Computed values

With r2SCAN, we obtain for CoFe2Se4 (Pban) a volume per atom of 24.5 Å³ per atom.

Calculations on CsPtBi (P21/m, monoclinic) (non-spin-polarized) with r2SCAN yield a volume per atom of 36.6 Å³ per atom.

With r2SCAN, we obtain for LuThPt2 (Pmn21, orthorhombic) a volume per atom of 22.6 Å³ per atom.

With r2SCAN, we obtain for LuAcO2Cl2 (Pmc21) a volume per atom of 19.5 Å³ per atom.

Calculations on CeZn6Al3 (P6/mmm) with r2SCAN yield a volume per atom of 16.9 Å³ per atom.

Calculations on LuBiSe3 (R3m, rhombohedral) with vdW-DF3-opt2 yield a volume per atom of 27.6 Å³ per atom.

Calculations on Li2AlRhS4 (P-3m1, trigonal) with r2SCAN yield a volume per atom of 15.9 Å³ per atom.

With r2SCAN, we obtain for Cs2CoVCl6 (P-3m1) a volume per atom of 27.1 Å³ per atom.

Calculations on Pa2GeAsTe2 (P42/mmc, tetragonal) with PBEsol yield a volume per atom of 24.1 Å³ per atom.

Calculations on NaBiCu2F8 (I422, tetragonal) with r2SCAN yield a volume per atom of 12.8 Å³ per atom.

Calculations on Li2MnClF4 (C2/m) with r2SCAN yield a volume per atom of 12.9 Å³ per atom.

Calculations on Li2MnVO4 (P2/m, monoclinic) with r²SCAN+U yield a volume per atom of 9.3 Å³ per atom.

Calculations on CsRbCN2 (P-3m1, trigonal) with r2SCAN yield a volume per atom of 27.8 Å³ per atom.

Calculations on RbAu2TaSe4 (P2, monoclinic) with r2SCAN yield a volume per atom of 31.9 Å³ per atom.

With PBE, we obtain for CsLi2CoH6 (Cmmm, orthorhombic) a volume per atom of 13.0 Å³ per atom.

Calculations on CsCu3Se2 (C2, monoclinic) with HSE06 yield a volume per atom of 34.2 Å³ per atom.

In the lab, NaNbS2 (P63/mmc) shows a volume of 17.81 Å³/atom (diffraction). Calculations on NaNbS2 (P-6m2) with HSEsol yield a volume per atom of 17.3 Å³ per atom.

Calculations on PO2 (R3) with r²SCAN+D4 yield a volume per atom of 14.1 Å³ per atom.

Calculations on CuZnO2 (C2/m, monoclinic) with r2SCAN yield a volume per atom of 10.0 Å³ per atom.

Calculations on In2SbAs (P-4m2) with r²SCAN+rVV10 yield a volume per atom of 31.3 Å³ per atom.

Calculations on Ta5W4Os9Rh2 (I4/m) with PBE yield a volume per atom of 15.7 Å³ per atom.

Calculations on Mn2SbTe (Pnma) with r2SCAN yield a volume per atom of 23.2 Å³ per atom.

Calculations on MnICl (Pmn21, orthorhombic) with r²SCAN+U+rVV10 yield a volume per atom of 27.6 Å³ per atom.

Calculations on Sn9Si16O30S20 (P-1) with r²SCAN+rVV10 yield a volume per atom of 18.2 Å³ per atom.